Calculated properties

compound; space group; theory; V/N [A^3/atom]; lab value
orthorhombic V12Au3Al; Pmmm, no. 47; DFT (r2SCAN); 14.4; -
alpha-Ce(SO4)2·4H2O; -; r²SCAN+rVV10; 9.7; -
Tl2Ni3S4; Fmmm; DFT (r2SCAN); 20.8; -
monoclinic V4CSe5; C2/m, no. 12; DFT (r2SCAN); 17.9; -
V4MoPt5; P4/mmm; DFT (r2SCAN); 14.4; -
orthorhombic La3NiRh2InSn2; Amm2, no. 38; DFT (r2SCAN); 22.7; -
monoclinic Ag2PbCl6; C2/c, no. 15; r²SCAN+rVV10; 25.4; -
tetragonal HfTi2Si2; P4/mbm, no. 127; DFT (r2SCAN); 16.0; -
orthorhombic Hf6CoRu5; Immm, no. 71; DFT (r2SCAN); 16.8; -
tetragonal Ba2Au4InSn3; P-4m2, no. 115; DFT (r2SCAN); 26.3; -
trigonal AcIn(PO4)2; P-3, no. 147; DFT (r2SCAN); 13.4; -
trigonal HfZr2Mn9; P3m1, no. 156; DFT (r2SCAN); 15.9; -
orthorhombic ordered Cs0.5K0.5Fe2S3; Amm2, no. 38; DFT (r2SCAN); 24.8; -
C30H32N2O8; P-1; r²SCAN+rVV10; 8.8; -
tetragonal Cu5InP; P4/mmm, no. 123; DFT (r2SCAN); 13.7; -
tetragonal Mn2FeNiN; P4/mmm, no. 123; DFT (r2SCAN); 11.6; -
monoclinic Al(H2PO2)3; C2/c, no. 15; DFT (r2SCAN); 10.9; -
trigonal K3MnRe2O9; P-3m1, no. 164; r²SCAN+U; 12.5; -
δ-AlO(OH); Pmn2_1, no. 31; DFT (r2SCAN); 7.0; volume = 7.05 Å³/atom (diffraction)
rhombohedral Ba8Pd3Au; R-3m, no. 166; r²SCAN+rVV10; 44.9; -
tetragonal Ba5Ga2Bi; I4/mcm, no. 140; DFT (r2SCAN); 41.5; -
Ca2Zn3Ga2; C2/m; DFT (r2SCAN); 19.9; -
Rb2TlBi; P21/m; r²SCAN+rVV10; 44.7; -
Sr4Ce3PuN8; R-3m; DFT (r2SCAN); 17.0; -